DFT results

Within HLE17, Hf₃Zr₂VN₆ (P3m1, No. 156) (+2% biaxial strain in the (0001) plane, other dimensions held) is found to have a DOS near EF (about ±0.4 eV) of 0.504 states/eV per atom. Within DFT (r2SCAN), Hg₃PbTe₄ (Pm3̄m, No. 221) is found to have a unit-cell edge length a of 6.215 Å, a crystal density of 9.128 g/cm³ and a mean nearest-neighbour (NN) spacing of 3.107 Å. Within r2SCAN-L, cubic TiS₂ (Fd3̄m, No. 227) (-2% biaxial strain in the (110) plane) is found to have an energy relative to the unstrained structure of 6.519 meV atom⁻¹ and a direction-averaged in-plane stress σip (positive for tension) of -2.473 GPa. 2H-NbS₂ (started as trigonal prismatic (2H)) was studied in GFN1-xTB (tight binding) (remark: doubtful: it relaxed to a cell whose proportions differ from the given one's by over 8%), where its mean atomic volume equals 16.3 A^3/atom. Within rMS-RPBEl, La₃Ni₂S₆ (I4/mmm, No. 139) (+2.4% biaxial strain in the (001) plane) is found to have a DOS near EF (about ±0.4 eV) of 0.462 states/eV per atom. In experiments on unstrained KSnAs (P63mc), the volume is 31.13 Å³/atom (diffraction). KSnAs (P63mc) (+1% biaxial strain in the (10-10) plane) was studied in PET-MAD-S 1.6 (machine-learned potential), where its mean atomic volume equals 31.9 A^3/atom. Nb6InGa (Pm-3) (+2.4% uniaxial strain along [111], other dimensions held) was studied in DFT (r2SCAN), where its mean nearest-neighbour (NN) spacing equals 2.656 Å. BiCN₂F (Cmcm, No. 63) was studied in DFT (r2SCAN), where its CBM effective mass equals 0.53 m_0. Mg₂TiO₄ (Imma, No. 74) (-2.4% biaxial strain in the (010) plane, other dimensions held) was studied in DFT (PBEsol) (remark: doubtful), where its reciprocal of the direction-averaged inverse hole effective mass equals 2.004 m_0. Within DFT-LDA, CrIr₃ (Pm3̄m, No. 221) (+1.5% uniaxial strain along [111], other dimensions held) is found to have a DOS near EF (about ±0.2 eV) of 0.746 states/eV per atom, a Fermi velocity averaged over the Fermi surface of 5.548 10⁵ m/s, a degree of spin polarisation around EF of 35.48 %, a maximum local spin moment of 1.371 μB, an energy relative to the unstrained structure of 6.877 meV atom⁻¹ and a uniaxial stress (tension positive) of 10.92 GPa. Cd₅BeS₃Se₃ (P3m1, No. 156) was studied in DFT-LDA (remark: doubtful: the result may owe much to the strain of another method's geometry), where its calculated minimum vertical band gap equals 0.524 eV. Co9InSn2 (P4/mmm) was studied in PBEsol+DMFT, where its largest local d moment surviving at long times in the paramagnet equals 1.008 μB, its maximum instantaneous local moment of a d shell equals 1.626 μB and its mass enhancement factor equals 2.679. Zr₄NiGaN₂ (P6̄m2, No. 187) (-1.5% biaxial strain in the (0001) plane) was studied in DFT (r2SCAN), where its strain perpendicular to the (0001) plane equals 1.495 %. Within BEEF-vdW, CS₂ (Pnma, No. 62) is found to have a ΔEf of 0.08 eV atom⁻¹. PtZr₃S₆Se₂ (R3̄m, No. 166) (+1.6% uniaxial strain along [0001], other dimensions held) was studied in DFT (r2SCAN), where its calculated electronic band gap equals 0.51 eV. V3PtB4 (Pmmm) was studied in optB86b-vdW (remark: doubtful: it includes the strain energy of another functional's geometry), where its ΔEf equals -0.70 eV atom⁻¹. Sc2Pd2Pb (P4/mbm) (+3% biaxial strain in the (110) plane) was studied in DFT (PBEsol) (remark: doubtful), where its energy relative to the unstrained structure equals 15.13 meV atom⁻¹. LiAgIn2Se4 (Ama2) was studied in optB88-vdW (remark: doubtful: it includes the strain energy of another functional's geometry), where its ΔEf equals -0.60 eV atom⁻¹. Within PET-OMat-S (machine-learned potential), WPtGe (Pnma, No. 62) is found to have a Hill-averaged shear modulus GH of 47.80 GPa, an isotropic Young's modulus in the Voigt–Reuss–Hill (VRH) scheme of 133.6 GPa, a Poisson's ratio (Hill) of 0.398, a longitudinal sound velocity vl (polycrystalline) of 4.188 km/s, a shear sound speed (polycrystalline) of 1.727 km/s and a Debye characteristic temperature from elastic data of 232.9 K. Measurements on W (Im-3m) find a volume of 15.85 Å³/atom (diffraction). face-centered cubic W was studied in CHGNet 0.3.0 (machine-learned potential), where its mean atomic volume equals 16.5 A^3/atom. MnNi₂Zn (R3̄m, No. 166) was studied in SOGGA11 (remark: not the ground state), where its DOS near EF (about ±0.4 eV) equals 0.762 states/eV per atom and its maximum local spin moment equals 3.234 μB. Hf₃NiP (Cmcm, No. 63) was studied in PET-OMAD-S (machine-learned potential), where its mean atomic volume equals 18.1 A^3/atom. Ruddlesden–Popper Sr₄Cr₃O₁₀ (-0.8% biaxial strain in the (001) plane) was studied in DFT (PBEsol) (remark: not the ground state), where its DOS near EF (about ±0.4 eV) equals 0.454 states/eV per atom, its degree of spin polarisation around EF equals 83.20 %, its maximum local spin moment equals 1.810 μB, its energy relative to the unstrained structure equals 1.319 meV atom⁻¹ and its direction-averaged in-plane stress σip (positive for tension) equals -2.392 GPa. Within hybrid DFT (HSE06), Ag₃TeS₃F (R3m, No. 160) is found to have a calculated minimum vertical band gap of 2.450 eV and a reciprocal of the direction-averaged inverse hole effective mass of 0.722 m_0.